Simulation summary

| Crystal | Space group | System | lab value | Functional | Remark | Result |
|---|---|---|---|---|---|---|
| AlB$_4$N$_5$ | R3m, #160 | - | - | PBEsol | - | lowest zone-centre optic mode frequency (negative when imaginary) 173.6 1/cm; average electronic part of the relative permittivity 4.834; mean phonon thermal conductivity κ$_{ph}$ at a temperature of 300 K 202.1 W/m·K; phonon thermal conductivity κ$_{ph}$ in the plane normal to c at 300 K 264.9 W/m·K; mean κ$_{lat}$ of the monoisotopic crystal at T = 300 K 244.9 W/m·K; long-wavelength refractive index n$_∞$ averaged over polarisation directions 2.199 |
| MgSnZr$_2$ | I4/mmm, #139 | - | - | MACE-MPA-0 (machine-learned potential) | without LO-TO splitting | top zone-centre optical mode 263 1/cm |
| BaS$_3$ | P$\bar{4}$2$_1$m, #113 | (001) in-plane biaxial strain of +1.5% | BaS3 (P-421m): band gap = 2.51 eV (nanostructure, diffuse reflectance) | HLE17 | - | computed bandgap energy 2.13 eV |
| In$_2$Ni | Fm$\bar{3}$m, #225 | (001) in-plane biaxial strain of +1% | - | HSE06 | without LO-TO splitting | top zone-centre optical mode 172 1/cm |
| Cd$_3$HgSTe$_3$ | P3m1, #156 | - | - | r²SCAN+SOC | - | ΔE$_f$ -0.50 eV per atom |
| AlB$_2$N$_5$Sc$_2$ | R3m, #160 | - | - | r2SCAN | - | atomic volume 8.3 Å^3/atom |
| Br$_6$CaIn$_2$Pb | R3, #146 | uniaxial [0001] strain of +3% | - | HSE06 | - | computed bandgap energy 3.82 eV |
| CdClIMgO$_2$Pb | Cm, #8 | - | - | PBEsol | - | atomic volume 21.1 Å^3/atom |
| C$_4$MoSi$_2$W | P3m1, #156 | uniaxial [0001] strain of +2%, laterally clamped | - | PBEsol | - | mean density of states in a window of roughly ±0.2 eV centred on E$_F$ 0.422 states/eV per atom; energy relative to the unstrained structure 6.985 meV per atom; longitudinal stress in uniaxial tension (+) or compression (−) 9.597 GPa |
| Rb2SiH6 | Fm-3m | - | - | rSCAN | - | hole effective mass (harmonic mean over directions) 1.434 mₑ |
| HfRhZr$_2$ | P4/mmm, #123 | - | - | r2SCAN | - | mean density of states in a window of roughly ±0.2 eV centred on E$_F$ 1.023 states/eV per atom; average electron speed at the Fermi level 2.967 10⁵ m/s |
| NaAgYInI6 | R3 | +2% biaxial strain in the (0001) plane | - | HSE06 | - | atomic volume 41.4 Å^3/atom |